First-principles data

[r²SCAN+D4] Lu2C (R-3m): mean atomic volume = 20.4 A^3/atom
[r2SCAN meta-GGA] Hf2MnIr (Amm2): mean atomic volume = 17.9 A^3/atom
[r2SCAN meta-GGA] ScNb3N6 (C2/m): mean atomic volume = 13.6 A^3/atom
[DFT (PBEsol)] LaSc18Hf5N24 (I4/mmm): mean atomic volume = 11.4 A^3/atom
[r2SCAN meta-GGA] CaLu2HfSe6 (Cmcm): mean atomic volume = 28.2 A^3/atom
[r²SCAN+rVV10] K2BaHgTe2 (P-3m1): mean atomic volume = 36.0 A^3/atom
[r²SCAN+rVV10] Mg5Bi2Te2 (P-3m1): mean atomic volume = 30.0 A^3/atom
[r²SCAN+rVV10] Ba2In2Se5 (C2/c): mean atomic volume = 31.1 A^3/atom [experiment: Ba2In2Se5 (Pbca): volume 30.57 Å³/atom (diffraction)]
[r²SCAN+rVV10] CsBiTe2 (C2/c): mean atomic volume = 47.9 A^3/atom
[r2SCAN meta-GGA] Sr5O(PO4)3 (P63/m): mean atomic volume = 14.4 A^3/atom
[r²SCAN+rVV10] Ta3Mo3S2 (P4mm), no spin: mean atomic volume = 16.5 A^3/atom
[r²SCAN+rVV10] Bi3Zr2Te4 (P-3): mean atomic volume = 34.7 A^3/atom